r²SCAN run on hexagonal Sc5InGa3 (P63/mcm) finished: calculated band gap = 0.00 eV
r2SCAN+U+rVV10 run on monoclinic CsK2MnCl6 (P21/c) finished: calculated band gap = 0.76 eV
r²SCAN run on La12MgSi5 (Immm) finished: calculated band gap = 0.00 eV
HSE run on triclinic CaAsP2 (P-1) finished: calculated band gap = 0.36 eV
GW (G0W0@r2SCAN) run on gamma-MnO2 (C2/m) finished: calculated band gap = 1.51 eV [observed: MnO2 (β): band gap = 0.26 eV (thermal gap from intrinsic conduction, intrinsic conductivity vs temperature)]
HSE run on tetragonal GdAgTe2 (P-421m) finished: calculated band gap = 1.47 eV
HSE run on triclinic NiTiO3 (P1) finished: calculated band gap = 2.96 eV
HSE run on trigonal ordered Cd0.5Zn0.5Se0.5S0.5 (P3m1) finished: calculated band gap = 1.66 eV [observed: Cd0.5Zn0.5Se0.5S0.5 (wurtzite, P63mc): band gap = 2.45 eV (film, 300 K, optical transmission)]
HSE run on orthorhombic Sr2MgBi2 (Cmc21) finished: calculated band gap = 1.01 eV
HSE run on tetragonal CrZrSnO6 (P42nm) finished: calculated band gap = 2.21 eV
HSE run on triclinic C14H13ClN2PdS (P-1) finished: calculated band gap = 2.31 eV
HSE run on orthorhombic Ca3GaP3 (Cmce) finished: calculated band gap = 1.33 eV
HSE run on orthorhombic K3TaS4 (Pnma) finished: calculated band gap = 3.73 eV
r²SCAN run on orthorhombic La4PtAg3 (Pmm2) finished: calculated band gap = 0.00 eV
GW (G0W0@r2SCAN) run on monoclinic RbNaTiO3 (C2/c) finished: calculated band gap = 6.31 eV
GW (G0W0@r2SCAN) run on BaMo(PO4)2 (P-1) finished: calculated band gap = 2.31 eV